Simulation summary

When Ge3 La2 Ru4 Zn1 (P-4m2, no. 115) is calculated with r²SCAN, the electronic density of states near the Fermi level (within about 0.2 eV) is 0.432 states/eV per atom.
When Au1 Ir1 O2 (P63/mmc, no. 194) is calculated with GGA-PBEsol (remark: without LO-TO splitting), the highest Γ-point phonon frequency is 642 cm⁻¹.
When Be1 Te1 (Fm-3m, no. 225) is calculated with GGA-PBEsol, the cell volume per atom is 18.7 Å^3/atom.
When CaMg3Se4 (Cm) (-3.6% uniaxial strain along [010], other dimensions held) is calculated with GGA-PBEsol, the wavenumber of the lowest-lying optical phonon at the Brillouin zone centre (negative if imaginary) is 22.36 cm⁻¹, the relative permittivity ε_r (electronic contribution, averaged over directions) is 4.665 and the long-wavelength refractive index n_∞ averaged over polarisation directions is 2.160.
When In1 Pd2 (P-1, no. 2) is calculated with HSE, the electronic density of states near the Fermi level (within about 0.4 eV) is 0.250 states/eV per atom.
We ran GGA-PBEsol on Os1 V2 (P-3m1, no. 164) (constrained to the Nb2Os lattice) and found that its wavenumber of the lowest-lying optical phonon at the Brillouin zone centre (negative if imaginary) is 94.09 cm⁻¹.
When F (C2/m, no. 12) (at a pressure of 4.5 GPa) is calculated with PBEsol+D3(BJ) (remark: without LO-TO splitting), the highest Γ-point phonon frequency is 925 cm⁻¹.
When unstrained V2O5 (Pmmn) is measured, the smallest direct gap is 2.3 eV (powder, diffuse reflectance). We ran GGA-PBEsol on orthorhombic V2O5 (Pmmn, no. 59) (+3% isotropic strain within the (100) plane) and found that its calculated minimum direct band gap is 2.247 eV.
Experimentally, MnGe (P213) has an ordered moment of 1.81 μB (for Mn, in a model of a helix of constant moment, at 1.8 K, by neutron diffraction, on a powder). When MnGe (P213) (at 15 GPa) is calculated with GGA-PBEsol, the electronic density of states near the Fermi level (within about 0.2 eV) is 0.731 states/eV per atom, the spin polarization near the Fermi level is -35.86 % and the largest on-site spin moment is 1.027 Bohr magnetons.
When Mg2Hg2Se3Te (P3m1) (+1% biaxial strain in the (0001) plane) is calculated with r²SCAN, the a-axis length is 4.427 Å, the unit cell dimension c is 14.12 Å, the D_calc is 5.641 g/cc, the mean nearest-neighbour (NN) spacing is 2.642 Å, the smallest first-neighbour distance of selenium is 2.573 Å and the maximum first-shell bond length around selenium is 2.699 Å.
We ran vdW-DF2 on Al1 Mn1 Rh2 (Fm-3m, no. 225) (remark: without LO-TO splitting) and found that its highest Γ-point phonon frequency is 257 cm⁻¹.
When CrTiSi3C5 (P3m1) is calculated with PBEsol+DMFT, the maximum dynamically screened moment of a d shell in the paramagnetic state is 1.802 Bohr magnetons and the largest instantaneous d-electron local moment is 2.424 Bohr magnetons.